First-principles data

Task: estimate the PET-OMAD-S (machine-learned potential) result for CdHgSSe (P3m1) (-1% biaxial strain in the (0001) plane).
Answer: lowest q = 0 optical phonon frequency ν_opt (minus sign if imaginary) 25.28 cm-1

Q: What does DFT-LDA give for 2H-GeSi (+2.4% uniaxial strain along [11-20], other dimensions held)?
A: The lowest q = 0 optical phonon frequency ν_opt (minus sign if imaginary) is 71.37 cm-1.

Task: estimate the MACE-MPA-0+D3(BJ) (machine-learned potential) result for MoSSe (P-3m1) (-1.5% biaxial strain in the (0001) plane).
Answer: lowest q = 0 optical phonon frequency ν_opt (minus sign if imaginary) 19.00 cm-1

Task: estimate the DFT-LDA result for AlVZn2 (P4/mmm) (-3% biaxial strain in the (100) plane).
Answer: lowest q = 0 optical phonon frequency ν_opt (minus sign if imaginary) 181.0 cm-1

Q: What does MACE-MPA-0 (machine-learned potential) give for Al2NiW (Fm-3m)?
A: The lowest q = 0 optical phonon frequency ν_opt (minus sign if imaginary) is 157.4 cm-1.

Q: What does MACE-MPA-0 (machine-learned potential) give for beta-AlLi (Fd-3m) (+1% biaxial strain in the (111) plane)?
A: The lowest q = 0 optical phonon frequency ν_opt (minus sign if imaginary) is 243.9 cm-1.

Q: What does r2SCAN meta-GGA give for cubic Si2Sr (+2.25% biaxial strain in the (001) plane)?
A: The lowest q = 0 optical phonon frequency ν_opt (minus sign if imaginary) is 64.04 cm-1.

Task: estimate the DFT (PBE) result for Mg2SSe5Zn4 (P3m1).
Answer: lowest q = 0 optical phonon frequency ν_opt (minus sign if imaginary) 29.75 cm-1 and orientationally averaged electronic relative permittivity εr,∞ 6.072

Q: What does DFT (PBEsol) give for NaCl-type BaS (+2% uniaxial strain along [110])?
A: The lowest q = 0 optical phonon frequency ν_opt (minus sign if imaginary) is 139.2 cm-1.

Q: What does optB88-vdW give for AgAuS (Cmcm) (remark: doubtful: it relaxed to a cell whose proportions differ from the given one's by over 8%)?
A: The lowest q = 0 optical phonon frequency ν_opt (minus sign if imaginary) is 34.52 cm-1.

Task: estimate the PET-OMat-S (machine-learned potential) result for Cd3S2SnTe2 (P4/mmm).
Answer: lowest q = 0 optical phonon frequency ν_opt (minus sign if imaginary) -113.2 cm-1

Q: What does r2SCAN meta-GGA give for AlN2Sc (P-6m2) (on the lattice of InAlN2)?
A: The lowest q = 0 optical phonon frequency ν_opt (minus sign if imaginary) is -299.6 cm-1.

Q: What does PBE+D3(BJ) give for GeN2Zn (R3m)?
A: The lowest q = 0 optical phonon frequency ν_opt (minus sign if imaginary) is 117.5 cm-1.

Q: What does DFT (PBEsol) give for SSe2Zn3 (I-4m2) (-3% uniaxial strain along [001])?
A: The lowest q = 0 optical phonon frequency ν_opt (minus sign if imaginary) is 65.39 cm-1.

Task: estimate the DFT (PBE) result for YPdGe (F-43m).
Answer: lowest q = 0 optical phonon frequency ν_opt (minus sign if imaginary) 113.0 cm-1

Task: estimate the MACE-MPA-0 (machine-learned potential) result for HfVMn (Imma).
Answer: lowest q = 0 optical phonon frequency ν_opt (minus sign if imaginary) 114.5 cm-1

Q: What does WC give for ilmenite LiNbO3 (at 12 GPa)?
A: The lowest q = 0 optical phonon frequency ν_opt (minus sign if imaginary) is 177.2 cm-1.

Task: estimate the DFT (PBEsol) result for CdN2Si (R3m) (-0.5% biaxial strain in the (0001) plane).
Answer: lowest q = 0 optical phonon frequency ν_opt (minus sign if imaginary) 113.7 cm-1

Q: What does DFT (PBEsol) give for CdO2Zn (P3m1) (at 5 GPa)?
A: The lowest q = 0 optical phonon frequency ν_opt (minus sign if imaginary) is 51.40 cm-1.

Task: estimate the MACE-MPA-0 (machine-learned potential) result for β-O7Si2Y2 (C2/m) (+0.5% uniaxial strain along [010]).
Answer: lowest q = 0 optical phonon frequency ν_opt (minus sign if imaginary) 111.5 cm-1

Q: What does DFT (PBEsol) give for LiMgPdSn (F-43m)?
A: The lowest q = 0 optical phonon frequency ν_opt (minus sign if imaginary) is 129.8 cm-1.

Task: estimate the DFT (PBEsol) result for half-Heusler AuBiCa.
Answer: lowest q = 0 optical phonon frequency ν_opt (minus sign if imaginary) 92.53 cm-1

As measured, Al0.5Ga0.5N (alloy, P63mc) has an electronic permittivity of 4.4 (film, in the basal plane, infrared ellipsometry).
Q: What does DFT (PBEsol) give for CuAu-ordered AlGaN2 (+3% biaxial strain in the (110) plane, other dimensions held)?
A: The lowest q = 0 optical phonon frequency ν_opt (minus sign if imaginary) is 245.0 cm-1, the orientationally averaged electronic relative permittivity εr,∞ is 5.419 and the directionally averaged long-wavelength refractive index is 2.328.

In the lab, unstrained GeO2 (P42/mnm) shows an electronic permittivity of 4.4 (along c). In the lab, unstrained GeO2 (hexagonal, P3121) shows a size of the birefringence of 0.04. In the lab, unstrained GeO2 (tetragonal, rutile, P42/mnm) shows a refractive index of 2.05.
Task: estimate the DFT (PBEsol) result for rutile GeO2 (-3.6% uniaxial strain along [001], other dimensions held).
Answer: lowest q = 0 optical phonon frequency ν_opt (minus sign if imaginary) 126.2 cm-1, orientationally averaged electronic relative permittivity εr,∞ 4.155, directionally averaged long-wavelength refractive index 2.038 and extraordinary minus ordinary refractive index 0.049